In(SeO3)Cl (Pbca) was studied in HSE, where its calculated least direct gap equals 5.01 eV and its calculated band gap with spin-orbit coupling equals 5.01 eV.
CsErMnCl6 (P312) was studied in HSE (remark: 4f levels left out), where its calculated least direct gap equals 5.62 eV.
Tl2SrPuS4 (P2/m) was studied in HSE, where its calculated least direct gap equals 1.10 eV.
spinel Sn3N4 (Fd-3m) was studied in GW (G₀W₀@r2SCAN), where its calculated least direct gap equals 1.58 eV, its quasiparticle weight at valence top equals 0.76, its quasiparticle weight at conduction bottom equals 0.81, its calculated band gap with spin-orbit coupling equals 1.58 eV and its calculated least direct gap with spin-orbit coupling equals 1.58 eV. Experimentally, Sn3N4 (Fd-3m) has a band gap of 1.6 eV (powder, soft X-ray absorption and emission spectroscopy).